{"formula": "Sc5AsTe4", "sg": "Immm", "xc": "GGA-PBEsol", "average volume per atom [Å3/atom]": 23.5}
{"formula": "Zr6AgSn", "sg": "Pm-3", "xc": "AM05", "average volume per atom [Å3/atom]": 21.1}
{"formula": "Ca5Mg", "sg": "C2/m", "xc": "BEEF-vdW", "average volume per atom [Å3/atom]": 39.4}
{"formula": "vacancy-ordered double perovskite Br6Rb2Se", "case": "-2.4% uniaxial strain along [111]", "xc": "GGA-PBEsol", "average volume per atom [Å3/atom]": 31.5}
{"formula": "BeCdHgSe3", "sg": "P3m1", "case": "+1% biaxial strain in the (0001) plane", "xc": "PET-OMat-S (machine-learned potential)", "average volume per atom [Å3/atom]": 26.1}
{"formula": "Mo8NbW2", "sg": "C2/m", "case": "-1.2% biaxial strain in the (001) plane", "xc": "MACE-MPA-0 (machine-learned potential)", "average volume per atom [Å3/atom]": 15.8}
{"formula": "Al3FePd2", "sg": "P4/mmm", "xc": "AM05", "average volume per atom [Å3/atom]": 13.1}
{"formula": "PtTe2", "sg": "P2_1/c", "xc": "rev-vdW-DF2", "average volume per atom [Å3/atom]": 25.2, "observed": "PtTe2 (P-3m1): volume = 24.43 Å³/atom (diffraction)"}
{"formula": "Ag2TeCl6", "sg": "R-3", "xc": "PET-OMAD-S+D3(BJ) (machine-learned potential)", "average volume per atom [Å3/atom]": 23.3}
{"formula": "Ga7P4Sb3", "sg": "R3m", "case": "-0.75% biaxial strain in the (11-20) plane", "xc": "PET-OMat-S (machine-learned potential)", "average volume per atom [Å3/atom]": 24.4}
{"formula": "TaMoAsBi", "sg": "Imm2", "xc": "PET-OMAD-S (machine-learned potential)", "remark": "doubtful: it relaxed to a cell whose proportions differ from the given one's by over 8%", "average volume per atom [Å3/atom]": 19.4}
{"formula": "ordered Sr0.25Ca0.75O3", "sg": "C2", "xc": "vdW-DF3-opt2", "average volume per atom [Å3/atom]": 12.6}
{"formula": "V3GeN2", "sg": "P63/mmc", "xc": "GGA-PBEsol", "average volume per atom [Å3/atom]": 10.4}
{"formula": "AgF5Rb2", "sg": "P4/mmm", "case": "-0.5% uniaxial strain along [100]", "xc": "PET-OMat-S (machine-learned potential)", "average volume per atom [Å3/atom]": 21.0}
{"formula": "CrVO4-type GaPO4", "sg": "Cmcm", "xc": "GGA-PBEsol", "average volume per atom [Å3/atom]": 10.4, "observed": "GaPO4 (P3121): volume = 12.74 Å³/atom (293 K, diffraction)"}
{"formula": "InGa3P2Sb2", "sg": "Cmm2", "case": "+3% uniaxial strain along [100]", "xc": "r²SCAN", "average volume per atom [Å3/atom]": 26.1}